First-principles data

Calculations on SnMnSe3 (R3) (ε_[0001] = +2%, uniaxial) with WC yield a net magnetization of 0.70 μB/atom.

With DFT (PBE), we obtain for ZnIn2Se4 (I-4) (+2% biaxial strain in the (001) plane, other dimensions held) an avg. NN distance r_NN of 2.560 Å, a shortest In nearest-neighbour distance of 2.648 Å and a longest In–X distance (X = first-shell neighbor) of 2.656 Å.

With r2SCAN meta-GGA, we obtain for Bi2Fe2Rb (I4/mmm) (alternating spin-up and spin-down (110) planes) a net magnetization of 0.00 μB/atom.

With DFT (PBE), we obtain for a sheet of SnO (+4% uniaxial strain along a shortest lattice vector) an EA of 2.35 eV.

With DFT (PBE), we obtain for wurtzite InP (P63mc) a bulk elastic modulus of 59 GPa. As measured, InP (cubic, F-43m) has a bulk modulus of 71 GPa.

Calculations on SiZrCN (P4/mmm) with r2SCAN meta-GGA yield a N(E) within ~0.2 eV of E_F of 0.158 states/eV per atom, a Fermi-surface average of v_F of 11.13 10⁵ m/s, a G_Hill of 155.2 GPa, a Hill Young's modulus E_H of 374.1 GPa, a C11 of 595.4 GPa and a C12 of 60.75 GPa.

With HSE03, we obtain for a freestanding sheet of Zr2TiS6 (-1.2% in-plane uniaxial strain perpendicular to the shortest lattice vector) an ionisation energy of 6.48 eV.

With DFT (PBEsol), we obtain for rhombohedral GaLaO3 (-1.5% biaxial strain parallel to (0001)) an average volume per atom of 11.5 Å³/atom. Experiment gives unstrained GaLaO3 (R-3c) a volume of 11.91 Å³/atom (diffraction).